compound	symmetry	case	functional	remark	result	experiment
GaSe	-	sheet	DFT-LDA	-	ionization energy 5.8 eV	-
TiIr$_4$Zn$_2$Ga	P4/mmm	zirconium substituting for titanium (Zr$_{Ti}$), 1 in every 4 substituted	GGA-PBEsol	-	substitution energy 0.3 eV	-
TiVMo$_2$N$_4$	P$\bar{6}$m2	(11$\bar{2}$0) face, 4.2 Å thin film	r²SCAN	-	density of states within about 0.2 eV of the Fermi level 0.656 states/eV per atom	-
Sr$_2$AsCl	R$\bar{3}$m	(11$\bar{2}$0) face, 4.5 Å thin film	GGA-PBEsol	-	surface energy 0.6 J/m²	-
SrMgSe2	R-3m	(11-20) surface, 10.3 Å film	GGA-PBEsol	-	surface energy 0.7 J/m²	-
YbBi$_2$O$_4$I	P4/mmm	sulfur substituting for oxygen (S$_{O}$), 1 in every 16 substituted	r2SCAN+D3(BJ)	-	substitution energy 3.4 eV	-
KIrS$_2$	R$\bar{3}$m	-	GGA-PBEsol	-	bulk modulus 77 GPa	-
Ti$_4$NbCN$_4$	R$\bar{3}$m	neutral titanium-site vacancy (V$_{Ti}$) (next to 6 N), periodic cell with 40 atoms	GGA-PBEsol	-	density of states within about 0.4 eV of the Fermi level 0.331 states/eV per atom	-
PrLiIn$_5$	P4/mmm	-	GGA-PBEsol	-	volume 24 Å³ per atom	-
NbRh	Pmma	(110) face, 7.8 Å thin film	r²SCAN	-	work function 4.0 eV	-
Co3Ga2Al2	R-3m	(0001) surface, 12.8 Å film	GGA-PBEsol	-	density of states within about 0.2 eV of the Fermi level 0.743 states/eV per atom	-
corundum-type In$_2$O$_3$	-	(0001) face, 9.7 Å thin film	HSE	-	mean distance to the nearest neighbour 2.073 Å; distance between the film's outermost nuclei 7.597 Å; shortest distance between two atoms 1.979 Å	-
LiBi3O4At2	C2	N substituting for O, 1 in 12	GGA-PBEsol	doubtful: the cell isn't fully relaxed	computed widest gap near the Fermi level 1.134 eV; computed gap between filled and empty levels 0.000 eV	-
Ti$_{11}$PdIr$_4$	C2	mid pair	HSE	-	density of states within about 0.4 eV of the Fermi level 0.769 states/eV per atom	-
double perovskite Ca2FeMoO6	-	-	HSE	doubtful	magnetic moment 0.4 μB per atom	net moment = 0.36 μB/atom (give or take 0.1, with Fe on 4% of the Mo sites, at 5 K, by SQUID magnetometry, on a polycrystal)
Co$_2$Pt$_6$Ni	Fmmm	-	BEEF-vdW	-	magnetic moment 0.8 μB per atom	-
γ-Ni$_2$SiO$_4$	-	magnesium substituting for nickel (Mg$_{Ni}$), 1 in every 8 substituted	r2SCAN+rVV10	doubtful: it includes the strain energy of another functional's geometry	substitution energy -3.8 eV	-
L12 Pt$_3$Al	-	(311) face, 5.8 Å thin film	GGA-PBEsol	doubtful: the cells may differ in a second way, such as a distortion that only some of them made, so their differences needn't come from the stated change	surface energy 2.2 J/m²	-
ordered Cd$_{0.5}$Hg$_{0.5}$S	I$\bar{4}$2d	(110) face, 8.3 Å thin film	HSE	-	electron affinity 4.3 eV	-
SrCaMnO4	I4mm	-	r2SCAN+rVV10	-	largest spin moment on one atom 2.511 μB	-
Ag$_2$S$_3$	Fdd2	(100) face, 6.0 Å thin film	r²SCAN	-	computed smallest direct gap 1.315 eV	-
Sr$_2$RhZn	R3m	-	r²SCAN	-	volume 33 Å³ per atom	-
D022 TaPd$_3$	-	aluminum substituting for tantalum (Al$_{Ta}$), 1 in every 9 substituted	r²SCAN	-	density of states within about 0.4 eV of the Fermi level 0.370 states/eV per atom	-
Cd2STe	Pmn21	(100) surface, 8.7 Å film	HSE	-	mean distance to the nearest neighbour 2.571 Å; distance between the film's outermost nuclei 7.407 Å; shortest distance between two atoms 2.476 Å	-